First-principles data

## In3GaAs2Sb2 (R3m), +1% uniaxial strain along [11-20], other dimensions held
vdW-DF-cx results
energy relative to the unstrained cell: 0.766 meV/atom
uniaxial stress, positive in tension: 0.800 GPa

## O3Sb2 (No. 227)
rev-vdW-DF2 results
mean electron effective mass: 0.56 m_e

## Cu5Mg3 (No. 21)
PBE results
remark: doubtful: it includes the strain energy of another functional's geometry
formation energy: -0.03 eV/atom

## AlH4Tl (No. 140), +4.5% equibiaxial strain in (001)
PW91 results
energy relative to the unstrained cell: 7.410 meV/atom
mean in-plane stress, positive in tension: 2.318 GPa

## Rh
optB88-vdW results
bulk modulus: 261 GPa
measured: bulk modulus = 270 GPa

## beta′-AgZn (No. 221)
LDA+SOC results
density of states within about 0.2 eV of the Fermi level: 0.242 states/eV per atom
mean Fermi velocity: 14.08 10⁵ m/s

## ordered In0.4Ga0.4Al0.2N (No. 44), +1% equibiaxial strain in (001)
LDA results
hole mass (harmonic mean over directions): 0.274 m_e

## Nb3W3C4 (P4mm), at 2.5 GPa
PBEsol results
density of states within about 0.2 eV of the Fermi level: 0.389 states/eV per atom

## Hg2MgS2Se (No. 119)
PBE+D3(BJ) results
volume: 25.7 Å³/atom

## BBe2F2O3Rb (No. 155), -2.4% equibiaxial strain in (0001)
PBE0@PBE results
calculated smallest direct gap: 8.522 eV
measured: unstrained BBe2F2O3Rb (R32): optical gap = 7.75 eV (UV absorption edge)

## Ba2O9SrZr3 (No. 65)
PBE results
remark: doubtful: it includes the strain energy of another functional's geometry
formation energy: -3.26 eV/atom

## AgF6Sn (No. 2), +1.5% equibiaxial strain in (001)
SevenNet-l3i5 (machine-learned potential) results
remark: doubtful: it relaxed to a cell whose proportions differ from the given one's by over 8%
volume: 16.7 Å³/atom
measured: unstrained AgF6Sn (P-1): volume = 14.73 Å³/atom (diffraction)

## NW (No. 187), at the lattice parameters of TaN
PBE results
elastic constant C13: 197.3 GPa
elastic constant C33: 592.9 GPa
elastic constant C44: 74.59 GPa

## HfSSi (No. 129)
MACE-MPA-0 (machine-learned potential) results
remark: without LO-TO splitting
highest zone-center phonon frequency: 301 cm-1

## AlAsIn2N2 (No. 44)
r2SCAN results
density of states within about 0.2 eV of the Fermi level: 0.018 states/eV per atom

## C4Ge2Nb3Si3 (No. 156), pressure: 20 GPa
LAK results
calculated band gap: 0.00 eV

## AlHSiSr (No. 156)
PET-OMAD-S (machine-learned potential) results
bulk modulus: 52 GPa

## Pt2Sn (No. 194), pressure: 20 GPa
r2SCAN results
lattice constant a: 4.450 Å
lattice constant c: 5.515 Å
density: 17.87 g/cm³
mean distance to the nearest neighbour: 2.632 Å
mean distance from the Sn site to its 3 nearest neighbours: 2.569 Å

## InGaSbBi (R3m), +3% biaxial strain in the (10-10) plane
PW91 results
density of states within about 0.2 eV of the Fermi level: 0.119 states/eV per atom

## ordered Sn0.2Si0.8 (No. 8), -1% equibiaxial strain in (010)
PBE results
remark: doubtful: the gap is so narrow that the bands may be inverted
mean electron effective mass: 0.31 m_e

## hcp Ag
PBE results
density: 10.01 g/cm³
mean distance to the nearest neighbour: 2.933 Å
lattice constant a: 2.939 Å
lattice constant c: 4.784 Å
mean distance from the Ag site to its 12 nearest neighbours: 2.936 Å
measured: a = 2.93, c = 4.79 Å (diffraction); Ag (Fm-3m): density = 10.52 g/cm³ (given as specific gravity)

## ordered HgS0.5Se0.5 (No. 156), -1.2% equibiaxial strain in (0001)
PBEsol results
strain normal to the (0001) plane: 1.124 %

## ordered MnPS1.5Te1.5, two-dimensional (2D) nanosheet, in-plane εxx = εyy = +1%
PBE results
net magnetic moment: 0.86 μB/atom

## AuMn2NiSb2 (No. 160)
LDA results
density of states within about 0.2 eV of the Fermi level: 0.341 states/eV per atom
spin polarisation near the Fermi level: 7.03 %
largest spin moment on one atom: 3.801 μB